{"compound": "InCuOTe", "space_group": "Pmm2", "system": "pressure: 2 GPa", "method": "PBEsol", "cell volume per atom [Å^3/atom]": 19.8}
{"compound": "W3Ag", "space_group": "Pm-3m", "method": "LDA", "cell volume per atom [Å^3/atom]": 15.3}
{"compound": "Se", "space_group": "Pm-3m", "measured": "Se (P21/c): volume 30.13 Å³/atom (diffraction)", "method": "PBE", "cell volume per atom [Å^3/atom]": 22.6}
{"compound": "InN", "space_group": "F-43m", "system": "+3% uniaxial strain along [110]", "measured": "unstrained InN (P63mc): volume 15.39 Å³/atom (diffraction)", "method": "GFN1-xTB (tight binding)", "cell volume per atom [Å^3/atom]": 17.6}
{"compound": "In2Al2N3P", "space_group": "Pmm2", "method": "PET-OMAD-S (machine-learned potential)", "cell volume per atom [Å^3/atom]": 14.8}
{"compound": "TiNi", "space_group": "P-6m2", "system": "pressure: 7.5 GPa", "measured": "TiNi (P21/m) at ambient pressure: volume 13.70 Å³/atom (diffraction)", "method": "PET-MAD-S 1.6 (machine-learned potential)", "cell volume per atom [Å^3/atom]": 12.7}
{"compound": "Zn3HgTe4", "space_group": "P-43m", "system": "at 2 GPa", "method": "Stillinger-Weber (force field)", "cell volume per atom [Å^3/atom]": 28.6}
{"compound": "MgZn5O6", "space_group": "Cm", "system": "+1.2% strain applied along the [100] axis", "method": "PBE", "cell volume per atom [Å^3/atom]": 12.3}
{"compound": "ZrNb5CN5", "space_group": "P4mm", "system": "+0.8% strain applied along the [001] axis", "method": "MACE-MPA-0 (machine-learned potential)", "cell volume per atom [Å^3/atom]": 11.4}
{"compound": "Ca2H3NO6", "space_group": "P-62m", "method": "PBEsol", "cell volume per atom [Å^3/atom]": 9.5}
{"compound": "CaSe2", "space_group": "I4/mmm", "method": "PET-OMAD-S+D3(BJ) (machine-learned potential)", "cell volume per atom [Å^3/atom]": 23.3}
{"compound": "Cu2Sb", "space_group": "P4/nmm", "measured": "volume 16.28 Å³/atom (diffraction)", "method": "vdW-DF2", "cell volume per atom [Å^3/atom]": 18.8}